Computed values

At the r²SCAN level, HfNb2WO10 (P4) (at 10 GPa) shows a cell volume per atom of 12 Å³ per atom.
According to PBEsol, GaNi5P (P4/mmm) has a cell volume per atom of 11 Å³ per atom.
At the HSE06 level, Y2Ag2HfZrS8 (C2/m) shows a cell volume per atom of 24 Å³ per atom.
According to PBEsol, Nb5Ru (P4/mmm) (-2% isotropic strain within the (001) plane) has a cell volume per atom of 16 Å³ per atom.
At the MACE-MPA-0 (machine-learned potential) level, NOZr4 (I41md) (-3% strain applied along the [001] axis) shows a cell volume per atom of 16 Å³ per atom.
According to r²SCAN, Pd5Pt2 (C2/m) (+2% isotropic strain within the (001) plane) has a cell volume per atom of 15 Å³ per atom.
According to PBEsol, TaV3Pt4 (Pmm2) has a cell volume per atom of 15 Å³ per atom.
According to r²SCAN, mercuric molybdate (C2/c) has a cell volume per atom of 14 Å³ per atom. As measured, HgMoO4 (C2/c) has a volume of 13.58 Å³/atom (diffraction).
At the r²SCAN level, KCu4S3 (P4/mmm) shows a cell volume per atom of 17 Å³ per atom.
At the MACE-MPA-0 (machine-learned potential) level, C5Si5Sn2Ti2 (R3m) shows a cell volume per atom of 14 Å³ per atom.
At the LDA level, Cd2GaLiSe4 (I-4) shows a cell volume per atom of 25 Å³ per atom.
At the BEEF-vdW level, Sc8AsPBi6 (Immm) (+1% biaxial strain in the (100) plane) shows a cell volume per atom of 26 Å³ per atom.
According to PBEsol, PtF2 (Pa-3) has a cell volume per atom of 13 Å³ per atom.
According to PBEsol, Ag8In (I4/mmm) has a cell volume per atom of 17 Å³ per atom.
According to PBEsol, GeO3Zr (P4mm) has a cell volume per atom of 14 Å³ per atom.
At the MACE-MPA-0+D3(BJ) (machine-learned potential) level, C18H15NO2 (P21) (P = 1.5 GPa) shows a cell volume per atom of 9 Å³ per atom. When C18H15NO2 (P21) at ambient pressure is measured, the volume is 9.53 Å³/atom (193 K, diffraction).
At the SevenNet-l3i5 (machine-learned potential) level, HfS6Ti2 (C2/m) shows a cell volume per atom of 21 Å³ per atom.
According to PBEsol, cesium tetrabromomanganate (I4/mmm) (remark: not the ground state) has a cell volume per atom of 35 Å³ per atom. Experiment gives Cs2MnBr4 (Pnma) a volume of 38.27 Å³/atom (diffraction).
At the PBEsol level, GaIn5P4Sb2 (Cm) shows a cell volume per atom of 27 Å³ per atom.
According to MACE-MPA-0 (machine-learned potential), AsB2Sb (Aem2) has a cell volume per atom of 16 Å³ per atom.
According to PBEsol, Cd6SSe5 (P-62m) has a cell volume per atom of 22 Å³ per atom.
According to OFR2, MnPd6Ti (P4/mmm) (P = 10 GPa) has a cell volume per atom of 14 Å³ per atom.
At the r²SCAN level, TiW2Al6 (C222) (at 12 GPa) shows a cell volume per atom of 15 Å³ per atom.
At the OFR2 level, MnNbPd6 (P4/mmm) (P = 10 GPa) shows a cell volume per atom of 14 Å³ per atom.
According to MEAM (force field), B19 PtTi (-1% isotropic strain within the (100) plane) has a cell volume per atom of 16 Å³ per atom. When unstrained PtTi (Pm-3m) is measured, the volume is 16.26 Å³/atom (diffraction).
At the PET-MAD-S 1.6 (machine-learned potential) level, HgPb3Se2Te2 (R3m) shows a cell volume per atom of 31 Å³ per atom.
At the LDA level, ordered PbSe0.5S0.5 (P4/mmm) (+1.5% isotropic strain within the (001) plane) shows a cell volume per atom of 27 Å³ per atom.
According to PBEsol, A15 AuV3 (Pm-3n) (-2% strain applied along the [110] axis) has a cell volume per atom of 14 Å³ per atom. In experiments on unstrained AuV3 (Pm-3m), the volume is 15.57 Å³/atom (diffraction).
At the optPBE-vdW level, CaGa (Pnma) shows a cell volume per atom of 27 Å³ per atom.
According to MACE-MPA-0 (machine-learned potential), Zr3TiSe (Pm-3m) has a cell volume per atom of 25 Å³ per atom.
At the HSE06+D3 level, C2H4FNS (P-1) (remark: doubtful: two programs disagree under rev-vdW-DF2) shows a cell volume per atom of 12 Å³ per atom.
According to PBEsol, barium indium oxide (Ima2) (+0.5% isotropic strain within the (001) plane) has a cell volume per atom of 17 Å³ per atom. As measured, unstrained Ba2In2O5 (Ima2) has a volume of 16.97 Å³/atom (diffraction).